{"formula": "MoFeB", "sg": "Pnma", "xc": "r2SCAN meta-GGA", "bulk modulus [GPa]": 265}
{"formula": "Cu3Ga", "sg": "Fm-3m", "xc": "r2SCAN meta-GGA", "bulk modulus [GPa]": 150}
{"formula": "As2OS2", "sg": "P-1", "xc": "r2SCAN+rVV10", "bulk modulus [GPa]": 21}
{"formula": "Ra2IrO5", "sg": "Pnma", "xc": "r2SCAN meta-GGA", "bulk modulus [GPa]": 83}
{"formula": "La4As3Se", "sg": "Cmmm", "xc": "r2SCAN meta-GGA", "bulk modulus [GPa]": 71}
{"formula": "Mn3Rh13", "sg": "Im-3m", "xc": "r2SCAN meta-GGA", "bulk modulus [GPa]": 231}
{"formula": "Hf2CoAs", "sg": "P21/m", "xc": "r2SCAN meta-GGA", "bulk modulus [GPa]": 148}
{"formula": "RuPtBe2", "sg": "Fm-3m", "xc": "r2SCAN+rVV10", "bulk modulus [GPa]": 240}
{"formula": "LiMnTiO4", "sg": "C2/c", "xc": "r2SCAN+U", "bulk modulus [GPa]": 123}
{"formula": "Bi2MgSe4", "sg": "R-3m", "xc": "r2SCAN+rVV10", "bulk modulus [GPa]": 37}
{"formula": "RbGd2CuSe4", "sg": "Cmcm", "xc": "r2SCAN meta-GGA", "bulk modulus [GPa]": 48}
{"formula": "Tb2Co2In", "sg": "Cmmm", "xc": "r2SCAN meta-GGA", "bulk modulus [GPa]": 75}
{"formula": "TiSn3O8", "sg": "Immm", "xc": "r2SCAN meta-GGA", "bulk modulus [GPa]": 214}
{"formula": "Ac2SnTe", "sg": "I41/amd", "xc": "r2SCAN+rVV10", "bulk modulus [GPa]": 48}
{"formula": "ScHf2Sb", "sg": "P42/mmc", "xc": "r2SCAN meta-GGA", "bulk modulus [GPa]": 101}
{"formula": "Ba3SrZn2W2O12", "sg": "R3m", "xc": "r2SCAN meta-GGA", "bulk modulus [GPa]": 145}
{"formula": "BaBiO(BO3)", "sg": "Pnma", "xc": "r2SCAN+rVV10", "bulk modulus [GPa]": 60}
{"formula": "YHf2Ru3", "sg": "P4/mmm", "xc": "DFT (PBEsol)", "bulk modulus [GPa]": 178}
{"formula": "MnInSiO5", "sg": "Pnnm", "xc": "r2SCAN+U", "bulk modulus [GPa]": 105}
{"formula": "ZnNi2O4", "sg": "I41/a", "xc": "r2SCAN+U", "bulk modulus [GPa]": 190}
{"formula": "C10N2SeF6", "sg": "P21", "xc": "r2SCAN+rVV10", "bulk modulus [GPa]": 17}
{"formula": "CaNi3Zn2", "sg": "Cmmm", "xc": "r2SCAN+rVV10", "bulk modulus [GPa]": 117}
{"formula": "NiTeO4", "sg": "P21/c", "xc": "r2SCAN meta-GGA", "bulk modulus [GPa]": 167}
{"formula": "Sr(N3)2", "sg": "Fddd", "xc": "r2SCAN meta-GGA", "bulk modulus [GPa]": 42, "measured": "bulk modulus 26 GPa"}
{"formula": "defect chalcopyrite ZnGa2Te4", "sg": "I-4", "xc": "r2SCAN+rVV10", "bulk modulus [GPa]": 37, "measured": "ZnGa2Te4 (alloy, I-42m): bulk modulus 39.8 GPa (295 K, diamond-anvil X-ray diffraction to 12.1 GPa)"}
{"formula": "CdBe3S4", "sg": "R3m", "xc": "r2SCAN meta-GGA", "bulk modulus [GPa]": 82}
{"formula": "Ba3LaO4", "sg": "C2/m", "xc": "r2SCAN+rVV10", "bulk modulus [GPa]": 88}
{"formula": "Mg2GeO4", "sg": "Imma", "xc": "r2SCAN meta-GGA", "bulk modulus [GPa]": 161, "measured": "Mg2GeO4 (phase not stated): bulk modulus 179 GPa"}
{"formula": "Dy3Ni7Be2", "sg": "R-3m", "xc": "r2SCAN meta-GGA", "bulk modulus [GPa]": 139}
{"formula": "Ca3(BO3)2", "sg": "Pnnm", "xc": "r2SCAN meta-GGA", "bulk modulus [GPa]": 102}
{"formula": "Sr2PtAs2", "sg": "C2/m", "xc": "r2SCAN meta-GGA", "bulk modulus [GPa]": 59}
{"formula": "NaAsS2", "sg": "P21/c", "xc": "r2SCAN+rVV10", "bulk modulus [GPa]": 23}